{"formula": "MgPbO2", "sg": "P4mm", "case": "at 3 GPa", "xc": "PBEsol", "V/N [Å3/atom]": 15}
{"formula": "AgIn", "sg": "P4/mmm", "case": "+1% biaxial strain in the (100) plane", "xc": "PBE", "V/N [Å3/atom]": 21}
{"formula": "CuO", "sg": "Fm-3m", "case": "at 12 GPa", "xc": "PET-MAD-S 1.6 (machine-learned potential)", "V/N [Å3/atom]": 9, "experimental value": "CuO (C2/c) at ambient pressure: volume 10.13 Å³/atom (diffraction)"}
{"formula": "zinc-blende GaAs", "sg": "F-43m", "xc": "GFN1-xTB (tight binding)", "V/N [Å3/atom]": 24, "experimental value": "volume 22.59 Å³/atom (diffraction)"}
{"formula": "Nb3Mo", "sg": "Fm-3m", "xc": "r2SCAN", "V/N [Å3/atom]": 17}
{"formula": "CdHgSnTe4", "sg": "I-4", "xc": "PET-OMat-S (machine-learned potential)", "V/N [Å3/atom]": 37}
{"formula": "SbAlPAs", "sg": "P3m1", "xc": "PET-MAD-S 1.6+D3(BJ) (machine-learned potential)", "V/N [Å3/atom]": 27}
{"formula": "ordered Mg0.25Cd0.75Te", "sg": "Amm2", "xc": "r2SCAN", "V/N [Å3/atom]": 35}